Calculated properties

- YB2C2 (space group P4/mbm): PBEsol a 5.330 angstrom, c-axis length 3.510 angstrom, mass per unit volume 4.481 g/cm3, ⟨d_NN⟩ 1.746 angstrom, avg. distance from Y to its 16 NNs 2.686 angstrom; vs measured: a = 5.351, c = 3.561 Å (powder X-ray diffraction)
- fcc Pd: r²SCAN a 3.908 angstrom; vs measured: a = 3.891 Å (fcc)
- Ge3Si3N8 (space group P-6), indium-on-silicon substitution, 1 in every 6 substituted: PBE a 8.059 angstrom, c-axis length 3.076 angstrom, average of the 4 shortest interatomic distances from the doping site 2.046 angstrom, relative change in mean atomic volume 5.031 %
- AgBiAsI (space group P3m1): PBE a 4.275 angstrom, c-axis length 7.521 angstrom, mass per unit volume 7.237 g/cm3, ⟨d_NN⟩ 2.931 angstrom, separation of the closest pair of atoms 2.897 angstrom
- wurtzite GaAs: r²SCAN a 3.994 angstrom, c-axis length 6.587 angstrom, mass per unit volume 5.280 g/cm3, ⟨d_NN⟩ 2.451 angstrom, avg. distance from As to its 4 NNs 2.454 angstrom; vs measured: a = 3.989, c = 6.564 Å (powder); GaAs (cubic, F-43m): density = 5.32 g/cm³ (298 K)
- FeCo4Ni3 (space group P3m1), gallium-on-cobalt substitution (next to 6 Co, 3 Fe and 3 Ni), 6.25% Ga doping: PBEsol a 2.452 angstrom, c-axis length 15.93 angstrom, average of the 12 shortest interatomic distances from the doping site 2.468 angstrom, relative change in mean atomic volume -0.827 %
- Sb4Se3S3 (space group P2/m): PBE+D3(BJ) a 6.844 angstrom, b-axis lattice constant 3.953 angstrom, c-axis length 9.481 angstrom, mass per unit volume 5.464 g/cm3, ⟨d_NN⟩ 2.744 angstrom, β angle of the conventional unit cell 103.7 °
- MgZn3O4 (space group P3m1): PBE a 3.288 angstrom, c-axis length 10.50 angstrom, mass per unit volume 4.802 g/cm3, ⟨d_NN⟩ 1.997 angstrom, separation of the closest pair of atoms 1.984 angstrom